DFT results

When ordered ZnS₀.₇₅Se₀.₂₅ in #156 is calculated with PET-OMAD-S+D3(BJ) (machine-learned potential), the compression modulus is 78 GPa.
We ran PBEsol on CaTi₂SnO₆ in #123 and found that its compression modulus is 190 GPa.
We ran EAM (force field) on Al₂NiAg in #160 (remark: doubtful: it relaxed to a cell whose proportions differ from the given one's by over 8%) and found that its compression modulus is 107 GPa.
We ran r2SCAN on AlAs in Pa-3 and found that its compression modulus is 73 GPa. In the lab, AlAs (F-43m) shows a bulk modulus of 75.3 GPa.
When ScInSi₂O₇ in #15 is calculated with MACE-MPA-0 (machine-learned potential), the compression modulus is 150 GPa.
We ran PBEsol on spinel cadmium chromium sulfide and found that its compression modulus is 92 GPa.
We ran PET-MAD-S 1.6 (machine-learned potential) on TiNbCN in #123 and found that its compression modulus is 253 GPa.
We ran PBEsol on ScYGaN₃ in #156 and found that its compression modulus is 195 GPa.
When AgCrSeTe in R3m is calculated with SevenNet-0 (machine-learned potential), the compression modulus is 54 GPa.
We ran PET-MAD-S 1.6 (machine-learned potential) on zinc-blende gallium arsenide and found that its compression modulus is 63 GPa. Experimentally, it has a bulk modulus of 75 GPa (cubic).
When ZnAg₆Cl₈ in #225 is calculated with GFN1-xTB (tight binding), the compression modulus is 55 GPa.
When Cs2NaYCl6 in Fm-3m is calculated with PET-OMat-S+D3(BJ) (machine-learned potential), the compression modulus is 20 GPa.
When CaMg2Sb2 in P-3m1 (on the lattice of CaMg2Bi2) is calculated with r2SCAN+D4, the compression modulus is 35 GPa.
We ran GFN1-xTB (tight binding) on rock-salt gallium nitride in #225 and found that its compression modulus is 110 GPa. In the lab, it shows a bulk modulus of 208 GPa (NaCl type, high-pressure phase, equation-of-state fit, high-pressure X-ray diffraction).
We ran WC on cubic SrTiO3 in Pm-3m and found that its compression modulus is 186 GPa. Experimentally, it has a bulk modulus of 174 GPa.
We ran SevenNet-l3i5 (machine-learned potential) on PdNiGe₂ in #11 and found that its compression modulus is 121 GPa.
We ran r2SCAN+rVV10 on Mn₄N (tetramanganese nitride) in #221 (remark: doubtful) and found that its compression modulus is 112 GPa.
When CuGaSn₂O₆ in #146 is calculated with SevenNet-0 (machine-learned potential), the compression modulus is 143 GPa.
When TiCo2Al3 in P-3m1 is calculated with MACE-MPA-0 (machine-learned potential), the compression modulus is 108 GPa.
When CsCl-type TaW is calculated with PET-MAD-S 1.6 (machine-learned potential), the compression modulus is 187 GPa.
We ran MACE-MPA-0+D3(BJ) (machine-learned potential) on In₄TeSeS₂ in #156 and found that its compression modulus is 30 GPa.
When MgSnSe₂ in #123 is calculated with MACE-MPA-0 (machine-learned potential), the compression modulus is 51 GPa.
We ran PET-OMat-S (machine-learned potential) on CdHg₄ZnS₆ in #8 and found that its compression modulus is 52 GPa.
We ran PBEsol on ordered InP₀.₅As₀.₅ in #166 and found that its compression modulus is 78 GPa.
When ordered Mg₀.₅Zn₀.₅O in #31 is calculated with rigid-ion Morse (force field), the compression modulus is 134 GPa.
When MnFeNi6 in P4/mmm is calculated with PET-OMat-S (machine-learned potential), the compression modulus is 171 GPa.
When YInAlN₃ in #156 is calculated with PBEsol, the compression modulus is 191 GPa.
We ran LDA on ScYN₂ in #123 and found that its compression modulus is 198 GPa.
We ran PET-MAD-S 1.6 (machine-learned potential) on wurtzite GaSb in P63mc and found that its compression modulus is 49 GPa. When GaSb (6-coordinate) is measured, the bulk modulus is 58.8 GPa (high-pressure phase).
When LiAsBr4 in C2/m is calculated with PBEsol+D3, the compression modulus is 25 GPa.
We ran PET-MAD-S 1.6 (machine-learned potential) on Cs2LiInI6 in P4/mmm and found that its compression modulus is 13 GPa.
When willemite-II silicon nitride is calculated with PBE, the compression modulus is 252 GPa. In the lab, Si3N4 (P63/m) shows a bulk modulus of 259 GPa (single crystal, from elastic constants measured by Brillouin scattering).